Calculated properties

PBE+D3(BJ) run on zinc-blende InP (F-43m), -3% biaxial strain in the (001) plane finished: mean atomic volume = 25 Å³/atom; vs experimental value: unstrained InP (F-43m): volume 25.03 Å³/atom (diffraction)
PBE+D3(BJ) run on cassiterite (SnO₂), (001)-plane biaxial strain: -1% finished: mean atomic volume = 12 Å³/atom; vs experimental value: unstrained SnO2 (P42/mnm): volume 11.92 Å³/atom (diffraction)
PBE run on Ga8N5P3 (P3m1) finished: mean atomic volume = 15 Å³/atom
PBE run on Pb₂GeSe₃ (P3̄m1) finished: mean atomic volume = 28 Å³/atom
RPBE run on PbMg₃S₂Se₂ (Cmmm) finished: mean atomic volume = 23 Å³/atom
PET-OMAD-S (machine-learned potential) run on hafnon (HfSiO₄) finished: mean atomic volume = 11 Å³/atom; vs experimental value: volume 10.73 Å³/atom (diffraction)
LDA run on MoAg (Cmmm) finished: mean atomic volume = 15 Å³/atom
PBEsol run on CdZnSnO₄ (Imma) finished: mean atomic volume = 13 Å³/atom
PBEsol run on D022 VNi3 (I4/mmm), at 3 GPa finished: mean atomic volume = 11 Å³/atom; vs experimental value: VNi3 (I4/mmm) at ambient pressure: volume 11.31 Å³/atom (diffraction)
PBEsol run on SnIn₂Se₄ (I4̄m2) finished: mean atomic volume = 26 Å³/atom
EAM (force field) run on WMo₂ (Fmmm) finished: mean atomic volume = 16 Å³/atom
r2SCAN run on TaO₂ (Pa3̄) finished: mean atomic volume = 11 Å³/atom; vs experimental value: TaO2 (I41/a): volume 11.31 Å³/atom (diffraction)
PBEsol run on cubic InN finished: mean atomic volume = 15 Å³/atom; vs experimental value: InN (P63mc): volume 15.39 Å³/atom (diffraction)
PBE+U run on Li₄FeTe₃O₁₂ (P2) finished: mean atomic volume = 11 Å³/atom
PET-OMAD-S (machine-learned potential) run on NiAs-type AuSn, under uniaxial strain of +1% in the [11̄00] direction finished: mean atomic volume = 23 Å³/atom; vs experimental value: unstrained AuSn (P63/mmc): volume 22.35 Å³/atom (diffraction)
MACE-MPA-0 (machine-learned potential) run on GaAlS₃ (Cm) finished: mean atomic volume = 20 Å³/atom
PET-OMat-S+D3(BJ) (machine-learned potential) run on Ga₃AlAs₃Sb (Cm) finished: mean atomic volume = 24 Å³/atom
LDA run on PtS₂ (P3̄m1), under uniaxial strain of +1.6% in the [11̄00] direction finished: mean atomic volume = 17 Å³/atom; vs experimental value: unstrained PtS2 (P-3m1): volume 18.26 Å³/atom (diffraction)
r2SCAN run on GaIn₃Sb₄ (Amm2), under uniaxial strain of +3.6% in the [010] direction finished: mean atomic volume = 34 Å³/atom
CHGNet 0.3.0 (machine-learned potential) run on CdNi₃O₄ (Pm3̄m), under uniaxial strain of +1% in the [111] direction finished: mean atomic volume = 11 Å³/atom
PBE run on CoNiSi₂Bi₂ (R3m) finished: mean atomic volume = 19 Å³/atom
PET-OMAD-S (machine-learned potential) run on PtNiSi (P63/mmc) finished: mean atomic volume = 12 Å³/atom
LDA run on Sc₂InAlO₆ (R3), 100% unlike-species pairs, R3 ordering finished: mean atomic volume = 11 Å³/atom
PBE run on PtPdNi2Si4 (Pm) finished: mean atomic volume = 14 Å³/atom
r2SCAN run on MgAl₂ (Cmcm) finished: mean atomic volume = 18 Å³/atom
vdW-DF2 run on TiSn₂Se₆ (R3̄), (0001)-plane biaxial strain: -1% finished: mean atomic volume = 28 Å³/atom
PBEsol run on Zn₅STe₄ (R3m) finished: mean atomic volume = 26 Å³/atom
PBE run on In2GaSb3 (Cc) finished: mean atomic volume = 34 Å³/atom
SevenNet-0 (machine-learned potential) run on Pd₂NiZn (Pmm2) finished: mean atomic volume = 14 Å³/atom
r2SCAN run on Hf₂Ag (I4/mmm) finished: mean atomic volume = 20 Å³/atom
PET-OMat-S (machine-learned potential) run on GeSi₂N₄ (P2₁/m) finished: mean atomic volume = 11 Å³/atom
PET-OMat-S (machine-learned potential) run on GdFeO3-type BaZrS₃, (010)-plane biaxial strain: -1.5% finished: mean atomic volume = 25 Å³/atom